C26H16N2S2 (P-1): calculated and measured properties

Volume. Calculations give 9.81 Å³/atom with r²SCAN+rVV10. In the lab it is 10.41 Å³/atom (293 K, diffraction).